Simulation summary

WMo3S8 (Pmm2, No. 25), +0.75% equibiaxial strain in (010) | rev-vdW-DF2 (remark: doubtful) | CBM effective mass 0.72 m0
AgCu2Sn (R3m, No. 160), P = 8 GPa | r²SCAN | lattice parameter a 4.371 Å | c 21.54 Å | calculated density 9.887 g/cm3 | average nearest-neighbor distance ⟨d_NN⟩ 2.578 Å | min. Cu–1NN distance 2.534 Å | maximum first-shell bond length around copper 3.177 Å
WNbIrPt (Pmm2, No. 25), lattice parameters set to WMoIrPt values | revPBE | density of states within about 0.2 eV of the Fermi energy 0.671 states/eV per atom | ⟨v_F⟩ 4.536 10⁵ m/s
CrNi3Tl2Se4 (P-4m2, No. 115), ε_[001] = +1%, uniaxial | SevenNet-0 (machine-learned potential) (remark: doubtful: it relaxed to a cell whose proportions differ from the given one's by over 8%) | E_strained − E_unstrained 0.138 meV/atom | uniaxial stress (tension positive) 0.217 GPa
BaPbZr2O6 (Pmm2, No. 25) | SevenNet-l3i5 (machine-learned potential) | atomic volume 15.3 Å³/atom
WS2 (tungsten disulphide) (P63/mmc, No. 194), +2.4% equibiaxial strain in (0001) | PET-MAD-S 1.6+D3(BJ) (machine-learned potential) (remark: without LO-TO splitting) | maximum zone-center phonon frequency (no LO-TO splitting) 426 cm^-1 [observed: unstrained WS2 (P63/mmc): highest zone-centre phonon 438.3 cm⁻¹ (powder, 300 K, infrared reflectance)]
HfNi4Sn (F-43m, No. 216) | r²SCAN | density of states within about 0.2 eV of the Fermi energy 0.809 states/eV per atom
MgTiO3 (I4/mcm) | SevenNet-0 (machine-learned potential) (remark: without LO-TO splitting) | maximum zone-center phonon frequency (no LO-TO splitting) 860 cm^-1 [observed: MgTiO3 (R-3): highest zone-centre phonon 714 cm⁻¹ (powder, 293 K, Raman spectroscopy)]
GeBiSbTe4, two-dimensional (2D) nanosheet, uniaxial ΔL/L_0 = +2% along the in-plane direction orthogonal to a shortest lattice vector | PBE (remark: doubtful) | conduction band minimum below the vacuum level 5.02 eV
C (carbon) (Fd-3m, No. 227) | PBE+D3 | atomic volume 5.7 Å³/atom [observed: volume 5.67 Å³/atom (303 K, diffraction)]
MoWSSe3 (P3m1, No. 156), ε_[0001] = -1.5%, uniaxial | rev-vdW-DF2 (remark: doubtful) | CBM effective mass 0.56 m0
WMoTeSe3 (P1, No. 1) | optB88-vdW (remark: doubtful: it includes the strain energy of another functional's geometry) | ΔH_f -0.43 eV atom⁻¹